DFT results

1. monoclinic W4Se5S3 [Cm, No. 8], +1.5% strain applied along the [010] axis: r2SCAN+D3(BJ) a-axis length 26.25 angstrom, b-axis lattice constant 3.298 angstrom, c 5.601 angstrom, volumetric mass density 8.576 g/cm3, mean nearest-neighbor separation 2.453 angstrom, smallest first-neighbour distance of sulfur 2.394 angstrom
2. trigonal LaAgSeSO8 [P3m1, No. 156], biaxial ε∥ = +2.4%, (0001) plane: HSE06 a-axis length 5.504 angstrom, c 7.491 angstrom, volumetric mass density 4.105 g/cm3, mean nearest-neighbor separation 1.714 angstrom, smallest first-neighbour distance of sulfur 1.468 angstrom, longest S bond length in the first coordination shell 1.473 angstrom
3. tetragonal EuAg2Si2 [I4/mmm, No. 139], biaxial ε∥ = +1.6%, (110) plane: PBEsol a-axis length 4.216 angstrom, c 10.68 angstrom, volumetric mass density 7.422 g/cm3, mean nearest-neighbor separation 2.599 angstrom, smallest first-neighbour distance of europium 3.160 angstrom, longest Eu bond length in the first coordination shell 3.401 angstrom; vs expt.: unstrained EuAg2Si2 (I4/mmm): a = 4.309, c = 10.49 Å (diffraction)
4. tetragonal K3Na2AuO2Te [P-4m2, No. 115], biaxial ε∥ = +2%, (001) plane: HSE06 a-axis length 5.238 angstrom, c 9.135 angstrom, volumetric mass density 3.445 g/cm3, mean nearest-neighbor separation 2.501 angstrom, smallest first-neighbour distance of oxygen 1.993 angstrom, longest O bond length in the first coordination shell 1.993 angstrom
5. CuAu-ordered InGaP2 [P-4m2]: PBEsol a-axis length 3.989 angstrom, c 5.688 angstrom, volumetric mass density 4.522 g/cm3, mean nearest-neighbor separation 2.417 angstrom, smallest first-neighbour distance of gallium 2.382 angstrom, longest Ga bond length in the first coordination shell 2.382 angstrom
6. beta-mercuric sulfide, -2.4% strain applied along the [111] axis: r2SCAN a-axis length 5.922 angstrom, volumetric mass density 7.446 g/cm3, mean nearest-neighbor separation 2.563 angstrom, smallest first-neighbour distance of sulfur 2.563 angstrom, longest S bond length in the first coordination shell 2.571 angstrom, average lateral strain 0.772 %; vs expt.: unstrained HgS (zincblende, F-43m): a = 5.85 Å (300 K), density = 7.7 g/cm³ (300 K)
7. Ba2BiSbO6 [C2/m]: PBEsol a-axis length 10.41 angstrom, b-axis lattice constant 6.014 angstrom, c 6.085 angstrom, volumetric mass density 7.487 g/cm3, mean nearest-neighbor separation 2.174 angstrom, angle β between the conventional lattice vectors a and c 125.3 deg
8. orthorhombic Y2Ir2Co [Immm, No. 71], under an applied pressure of 5 GPa: PBEsol a-axis length 4.055 angstrom, b-axis lattice constant 5.421 angstrom, c 8.247 angstrom, volumetric mass density 11.38 g/cm3, mean nearest-neighbor separation 2.606 angstrom, smallest first-neighbour distance of yttrium 2.829 angstrom